First-principles data

formula; space group; case; observed; theory; remark; result
LaLu₃Ir₄; P4/mmm; -; -; r²SCAN; -; "density 15.20 g/cm³; energy above competing phases 72 meV/atom; cohesive energy 6.56 eV/atom; states at Fermi level 0.33 per eV per atom"
Si: the Si(001) surface with 3 Cl added and 2 Si removed, structure 819b9d; -; -; -; PBEsol; -; energy from the start -0.28 eV
GaP, doped with 10^17.5 cm⁻³ C and 10^17.3 cm⁻³ S, grown at 1000 °C with anion share 0; -; -; -; HSE (33% exact exchange) defect energies in mass action; -; log10 of the holes per cm³ 17.01
KScSeS; P3m1; -; -; HSE06; -; calculated band gap 2.48 eV
Ba₂Sc₄Cu₁₁; P3̄m1; -; -; r²SCAN; -; "density 5.24 g/cm³; energy above competing phases 73 meV/atom; cohesive energy 3.84 eV/atom; states at Fermi level 0.67 per eV per atom"
Heusler Co2TiSn; Fm-3m; -; volume = 14.02 Å³/atom (diffraction); r²SCAN; -; volume 13.9 Å³ per atom
four-coordinate vacancy with Nb and Sr neighbors in HfO₂ (Δμ(O) = −4 eV); -; -; -; HSE06; -; "depth of the first electron 2.33 eV; correlation energy U 0.572 eV"
hydrogen at 475 °C in tungsten with 8 vacancies per million lattice sites; -; -; -; PBE with harmonic solubility and trapping; -; log10 of the apparent Sieverts' constant in mol/(m³ Pa^½) -2.96
Cd₂PI; I4̄2d; -; -; r2SCAN+rVV10; -; "density 5.03 g/cm³; energy above competing phases 9 meV/atom; cohesive energy 2.26 eV/atom"
AlHO; P2₁3; -; -; r²SCAN; -; formation energy -1.74 eV per atom
Mg₄Cu₃Sb₄; P4̄3m; -; -; r²SCAN; -; formation energy -0.34 eV per atom
BaSeS; P-1; (11-2) surface; -; r2SCAN+rVV10; -; ionization potential 4.95 eV
LiYS₂ (0001); R3̄m; -; -; r²SCAN; -; ionization potential 4.99 eV
Ca₂OsIr; Fm3̄m; NM calculation; -; r2SCAN+rVV10; -; "density 9.99 g/cm³; cohesive energy 4.61 eV/atom; states at Fermi level 1.303 per eV per atom"
HfAs2; Pnma; -; -; r²SCAN; -; net magnetic moment 0.00 μB per atom
C11b Hf₂Cu (001); -; differently terminated; -; r2SCAN+rVV10; -; surface energy 2.15 J/m²
TlZn25PS25; R3; -; -; r²SCAN; -; formation energy -0.92 eV per atom
Cs3B2I9; P-3m1; -; -; r2SCAN+rVV10; the magnetic order is undecided; net magnetic moment 0.05 μB per atom
Gd2Cu3; Cmce; -; -; r²SCAN; -; "density 8.72 g/cm³; energy above competing phases 38 meV/atom; cohesive energy 4.10 eV/atom; states at Fermi level 0.67 per eV per atom"
Sn₂TeO₇ (100); C222₁; -; -; G0W0 from r2SCAN, with the vacuum from r2SCAN; -; "ionisation energy by G0W0 11.64 eV; electron affinity by G0W0 8.87 eV"
TiPt3; Pmmn; -; -; r²SCAN; -; net magnetic moment 0.00 μB per atom
Pt₂SnSb; Pnma; -; -; r²SCAN; -; calculated band gap 0.00 eV
ThCo2Si2; I4/mmm; (001) surface; -; r²SCAN; -; adsorption energy of whole CH4 in r2SCAN -0.13 eV
LiTl₂AlF₆; Fm3̄m; -; -; r2SCAN+rVV10; -; "hole self-trapping energy 1.08 eV; depth of the self-trapped hole's level 2.53 eV; hole hopping barrier 0.44 eV"